O segregated at the Σ9 (114)[1-10] symmetric tilt grain boundary in fcc Cu (energetically preferred site, 1.08 nm² of boundary area per solute atom) was studied in DFT-r2SCAN, where its d_min(O-Cu) at the O solute equals 1.99 Å, its O solute charge from Bader analysis equals -1.14 e and its Voronoi cell volume of the O solute equals 8.4 Å^3. Within DFT (LDA), tetragonal (P42/nmc) HfO2 with Al on 3.12% of the cation sites, Gd on 3.12% of the cation sites and compensating vacancies on 1.56% of the O sites (stress-free, one quasi-random Hf30AlGdO63 cell) (remark: the same calculation in r2SCAN+rVV10 missed its lab check; the tetragonal cell is distorted, and is tetragonal only on average; linear only in small fields) is found to have a mean static k value at fixed strain of 35.6, a smallest principal component of the clamped static dielectric tensor of 20.2, a second-largest principal static permittivity at constant strain of 36.9 and an ε_max^S (static, largest principal value) of 49.8. CO adsorbed on Si(100)-(2×1) with one NH2 and one H per dimer, all NH2 on the same side of the row (adsorbed as the whole molecule, 0.85 per square nanometre) was studied in r2SCAN+rVV10 (remark: not checked against measurements; at best metastable, as a reacted form is lower in r2SCAN+rVV10), where its ΔE_ads (negative means binding) equals -0.15 eV. Within harmonic transition-state theory on RPBE//rev-vdW-DF2, decomposition of adsorbed CNH to adsorbed NH and adsorbed atomic carbon on Al/Sc-terminated Al3Sc(111) (remark: an adsorbed atom has sunk below the surface) is found to have a log10 of the reverse reaction rate per site in s⁻¹ at unit coverages and 300 °C of -4.5. Within PBEsol on HSE06 geometries, a vacancy of C next to interstitial H in 4H-SiC [P63mc] (4H polytype, charge 0, spin 1/2, on the quasi-cubic site of C, about Cs symmetry, nucleus: C with 4 Si at 1.88 to 1.91 Å, 4.82 Å from the atom with the most spin) is found to have a ¹³C Fermi contact term a of 25.0 MHz, an anisotropic ¹³C HFC A_aniso (A∥ = A_iso + 2A_aniso) of 3.53 MHz and a site spin magnetisation (Voronoi-cell integration) of 0.043 electrons. Within transition-state theory on r2SCAN+rVV10, the reaction O-[C8H11O2Si]* + MoCl5 → O-MoCl4* + [C8H11O2Si]Cl at a full inhibitor layer of trimethoxy(phenyl)silane (bound by SiPh(OMe)3 + H* → SiC8H11O2* + CH4O; 2.1 per nm²), less one molecule per cell, on amorphous SiO2 with 4.1 OH per nm² (1.45 nm² cell, gas at 10 Pa) (remark: not checked against measurements; one patch of a glass that a learned potential made; the reference layer relaxed to a lower form; the slab has a lower form; with estimated vibrations) is found to have a log10 of the prefactor of the reaction from the adsorbed state in s⁻¹ at 400 °C of 13.2 and a log10 of the forward rate constant from the adsorbed state (s⁻¹) at 400 °C of -5.9. Within DFT-r2SCAN, an O atom (bonded to 1 In, 1 Ga and 2 Zn; to 1 In, 1 Ga and 1 Zn without the defect; 2.54 Å from the defect) at interstitial H (charge -1; as H on metal; nearest metals Zn at 1.6 Å, Ga at 1.7 Å, Zn at 3.0 Å, Zn at 3.2 Å and Ga at 3.3 Å) in amorphous InGaZnO4 (remark: not checked against measurements; a learned potential made the glass; usually not the lowest form at this charge; without the cell's charged background, about 0.2 eV higher per unit of positive charge; with the core hole its sign may differ) is found to have an initial-state ΔBE(O 1s) vs. the O mean in the defect-free film of -0.31 eV and an initial-state O 1s core-level binding energy shift relative to the same atom in the defect-free structure of -0.02 eV. Within r2SCAN with HSE06 band edges, sodium at the aluminum position (Na(Al)) in monoclinic Al7N8Sc [Cm, #8] (ordered-alloy cell, site 2a, N coordination number 4, mean distance to these N atoms 1.91 Å, with elemental reference states as the atomic chemical potentials) (remark: a lower state may be missing; not converged with the cell's size; not checked against measurements) is found to have a formation energy for EF in the middle of the band gap of 5.01 eV and an equilibrium charge state for a mid-gap Fermi level of -2 e. gaseous AlC6H16NO in the saturated vapor over solid Al2(C4H10NO)2(Me)4 (C4H10NO has SMILES CNCCC[O-]) (2 formula units per primitive cell of the P21/c molecular crystal) was studied in r2SCAN+rVV10//rev-vdW-DF2 (remark: the same calculation in rev-vdW-DF2 missed its lab check on differences between like compounds; melting and decomposition are ignored), where its gas-phase mole fraction at the 1 Torr saturation temperature equals 0.72. Within r2SCAN with semicore states, an O atom (bonded to 3 In at 2.02 to 2.42 Å) in amorphous form of In2O3 (quenched sample no. 2, free of defects) (remark: such values missed their lab check; a learned potential made the glass) is found to have a ¹⁷O NMR quadrupolar coupling parameter C_Q of 4.96 MHz. cubic AsGa [F-43m, #216] (tensile loading in the [210] direction, uniaxial stress state) was studied in DFT-r2SCAN (remark: not checked against measurements), where its critical engineering strain εc at peak tensile stress equals 25 %. Within HISS, a Si dangling bond (backed by two Si and one O) near the interface of SiO2 on Si0.75Ge0.25(001) strained to Si (0.7 Å into the Si0.75Ge0.25 from interface 2, total charge +1, reaction: among the atoms of Si-H + H on an anion, a step that breaks O-H and forms H-H) (remark: one path at one site in one model; a more direct path may be much lower; the H2 is bound to the site; the same calculation in HSE06 missed its lab check) is found to have a saddle-point energy referenced to the lone neutral dangling bond, a free H2 molecule and a hole at the Si0.75Ge0.25 VBM of 0.06 eV. An O atom (bonded to 2 Si of the surface) of adsorbed atomic O on bare NiSi(010), in the setting Pnma, whose b is the shortest axis (coverage 0.89 per nm²) was studied in PBEsol ΔSCF on r2SCAN+rVV10 geometries (remark: not checked against measurements; the thin slab distorts; the surface is metastable, as it has a lower form; a bond of the surface opens), where its work-function-corrected O 1s binding energy shift vs. O with 2 bonded H neighbours in H2O vapour (Φ of the adsorbate-free surface added) equals -4.62 eV. A Ga atom (bonded to 5 O at 1.87 to 2.08 Å) in amorphous Ga-Zn oxide (Ga:Zn = 1:2) (defect-free, quenched sample 1) was studied in HSE06 on r2SCAN geometries (remark: such values missed their lab check; a learned potential made the glass), where its ⁷¹Ga quadrupole coupling C_Q (eQV_zz/h) equals -11.2 MHz. yttrium- and scandium-doped Pca2_1 ZrO2 with the two dopants on 6.25% and 6.25% of the cation sites respectively and 3.12% of the O sites vacant for charge compensation (fully relaxed, one Zr28Y2Sc2O62 special quasirandom structure (SQS), single-domain, x_1 along the long axis and x_3 along P, with P referenced to fluorite) was studied in DFT-r2SCAN (remark: not checked against measurements; a more distorted form of the stress-free polar phase is lower), where its piezoelectric modulus e33 equals -0.87 C/m², its piezoelectric modulus e31 equals -0.73 C/m², its piezoelectric modulus e32 equals -1.55 C/m², its piezoelectric modulus e15 equals -0.04 C/m² and its piezoelectric modulus e24 equals 0.74 C/m². Within r2SCAN+rVV10 with PBEsol's Born charges and ε∞, an anatase cell of 8 TiO2 units with Zn occupying 1 of the Ti sites and 1 of the interstitial sites (lowest-energy config. found, stress = 0, SG P1, ideal anatase axes, a ≤ b, single domain, const. strain, T = 0 K) (remark: this method missed its lab check; the cell is polar, so this may be a frozen ferroelectric's response) is found to have a mean static relative permittivity of 42.3, an εs along a of 45.9, a b-axis static k value of 48.1 and a static permittivity parallel to the c axis of 32.9. Within ωB97M-V//ωB97X-D3(BJ), gaseous AlCl3(NMe3) (name: trichloro(trimethylamine)aluminium) is found to have a change in cation energy upon optimization from the neutral structure to loosely bound fragments of -1.30 eV. Within ωB97M-V//ωB97X-D3(BJ), the gas-phase dissociation YMeCl2⁺ → YMeCl⁺ + Cl (remark: not checked against measurements) is found to have a dissociation energy at 0 K of 2.88 eV. TiCl4(ads) on Si0.5Ge0.5(100)-(2×1)-H, with two H per dimer, one on each atom (adsorbed as the whole molecule, 0.82 per square nanometre) was studied in HSE06-D3//r2SCAN+rVV10 (remark: not checked against measurements; one random arrangement of the alloy), where its ΔE_ads (negative means binding) equals -0.61 eV. An O atom (bonded to 2 In, 1 Ga and 1 Zn at 1.83 to 2.39 Å) in amorphous In-Ga-Zn-O (In:Ga:Zn = 2:2:1) (quenched sample no. 4, free of defects) was studied in DFT-r2SCAN (remark: such values missed their lab check; a learned potential made the glass), where its ¹⁷O NMR quadrupolar coupling parameter C_Q equals 4.50 MHz and its electric-field-gradient (EFG) asymmetry η equals 0.59. HfO2:Sb (Pca2₁, 18.8% cation-site substitution, 4.69% of O sites vacant for charge balance) (fully relaxed, one Hf26Sb6O61 special quasirandom structure (SQS), single-domain, x_1 along the long axis and x_3 along P, with P referenced to fluorite) was studied in DFT (LDA) (remark: not checked against measurements), where its piezoelectric modulus e33 equals -1.08 C/m², its piezoelectric modulus e31 equals -1.43 C/m², its piezoelectric modulus e32 equals -1.25 C/m², its piezoelectric modulus e15 equals -0.36 C/m² and its piezoelectric modulus e24 equals 0.47 C/m². the bimolecular gas-phase exchange WCl6 + SiH2I2 → WCl5I + SiH2ClI was studied in transition-state theory with Eckart tunneling on PBE0-D3(BJ)//ωB97X-D3(BJ) (remark: not checked against measurements), where its log10(k∞/cm³ molecule⁻¹ s⁻¹) at 100 °C equals -34.2, its log10(k∞/cm³ molecule⁻¹ s⁻¹) at 200 °C equals -30.2, its log10(k∞/cm³ molecule⁻¹ s⁻¹) at 300 °C equals -27.5 and its log10(k∞/cm³ molecule⁻¹ s⁻¹) at 400 °C equals -25.6. K single atom + V_Se(top) in free-standing 1H-MoSe2 monolayer (binding site reached from above, in-plane periodic sheet, 80 atoms per cell excluding the adatom) was studied in HSE06+rVV10 on r2SCAN+rVV10 geometries, where its highest occupied level relative to vacuum on the atom side equals -4.84 eV and its LUMO energy relative to the vacuum level on the atom's side equals -3.58 eV. The reaction O-[C5H13O2Si]* + HfCp2Me2 → O-Hf(C5H5)2Me* + [C5H13O2Si]Me* (HfCp2Me2 = bis(cyclopentadienyl)dimethylhafnium) at a full inhibitor layer of trimethoxy(propyl)silane (bound by Si(nPr)(OMe)3 + H* → SiC5H13O2* + CH4O; 2.5 per nm²), less one molecule per cell, on a-HfO2 slab with 6.7 surface OH per nm² (supercell area 1.19 nm², p_gas = 10 Pa) was studied in transition-state theory on rev-vdW-DF2//r2SCAN+rVV10 (remark: not checked against measurements; an unconfirmed saddle; one patch of a glass that a learned potential made; the product can fall back, so it assumes a further step that takes 1 s; with estimated vibrations), where its log10 of the site-normalized net reaction rate in s⁻¹ at 150 °C, with competing channels neglected equals -19.3, its log10 of the site-normalized net reaction rate in s⁻¹ at 250 °C, with competing channels neglected equals -16.1 and its log10 of the site-normalized net reaction rate in s⁻¹ at 350 °C, with competing channels neglected equals -14.9. Within rev-vdW-DF2, Al(C2H5)Cp adsorbed on Al-terminated θ-CuAl2(001) (remark: a bond is so stretched that an adsorbate may be little more than its pieces) is found to have a shortest bond from adsorbate Al to surface Al of 2.60 Å, a d(C_ads–Al_surf), shortest of 2.02 Å, a length of the Al–C bond in the adsorbed state of 2.00 Å and a longest intra-adsorbate C-C bond length of 1.56 Å. Within RPBE on r2SCAN geometries, trigonal NTa2 [P-31m, #162] is found to have a formation energy per atom of -0.78 eV per atom. In the lab, it shows a formation enthalpy of -270.7 kJ/mol, or -0.9352 eV/atom (298.15 K, combustion bomb calorimetry). Within r2SCAN + transition-state theory, interstitial hydrogen in amorphous indium gallium zinc oxide (In:Ga:Zn = 1:1:2) (simulation cell of 162 atoms, sample ID 4) (remark: a learned potential made the glass; the activation energy is too high, to judge by measurements) is found to have a log10(D [cm²/s]) (q = +1, T = 100 °C) of -20.3, a log10(D [cm²/s]) (q = +1, T = 200 °C) of -16.3, a log10(D [cm²/s]) (q = +1, T = 300 °C) of -13.7 and a log10(D [cm²/s]) (q = +1, T = 400 °C) of -11.9. Within r2SCAN+rVV10, cation-codoped polar orthorhombic HfO2 containing Al (6.25% of cation sites) and Ta (6.25% of cation sites) ((001) film with εxx = εyy = -2% in the film plane, one quasirandom Hf28Al2Ta2O64 supercell, monodomain, index 1 for the long axis, index 3 for the polarization direction relative to fluorite) (remark: not checked against measurements) is found to have an elastic stiffness coefficient c11 (Voigt notation) of 458 GPa, an elastic stiffness coefficient c22 (Voigt notation) of 417 GPa, an elastic stiffness coefficient c33 (Voigt notation) of 428 GPa, an elastic stiffness coefficient c23 (Voigt notation) of 155 GPa, an elastic stiffness coefficient c13 (Voigt notation) of 135 GPa and an elastic stiffness coefficient c12 (Voigt notation) of 194 GPa. SiH4 on InP(100)(2×2) terminated by P dimers carrying one H per dimer (adsorbed as the whole molecule, 0.72 per square nanometre) was studied in r2SCAN+rVV10 (remark: not checked against measurements), where its ΔE_ads (negative means binding) equals -0.29 eV. Within DFT-r2SCAN, an extra Y atom adsorbed on the terminating Y layer of CrB-type YSi(010) (ideal surface with the energetically preferred termination) (remark: not checked against measurements; uses lower magnetic states in which it wasn't relaxed; this ideal face wouldn't be stable in equilibrium) is found to have a Vineyard attempt frequency across [001] of 8.1 THz and an unstable-mode frequency at the saddle point, across [001] (magnitude) of 0.7 THz. Within vdW-DF2, DMAC (AlMe2Cl) on bare Ni(111) (coverage 1.20 per nm², reacted: split into AlCH3Cl (on Ni) and CH3 (on Ni), 1 Al-C bond opened) is found to have a length of the shortest adsorbate-to-surface Al-Ni bond of 2.43 Å. Within detailed balance with unit sticking on RPBE//rev-vdW-DF2, MoO2Br* on Mo(321) (remark: the same calculation in rev-vdW-DF2 missed its lab check on binding energies; some starts fell apart, so it may be short-lived) is found to have a log10 of the rate constant for desorption in s⁻¹ at 200 °C of -33.6, a log10 of the rate constant for desorption in s⁻¹ at 300 °C of -24.4 and a log10 of the rate constant for desorption in s⁻¹ at 400 °C of -18.0.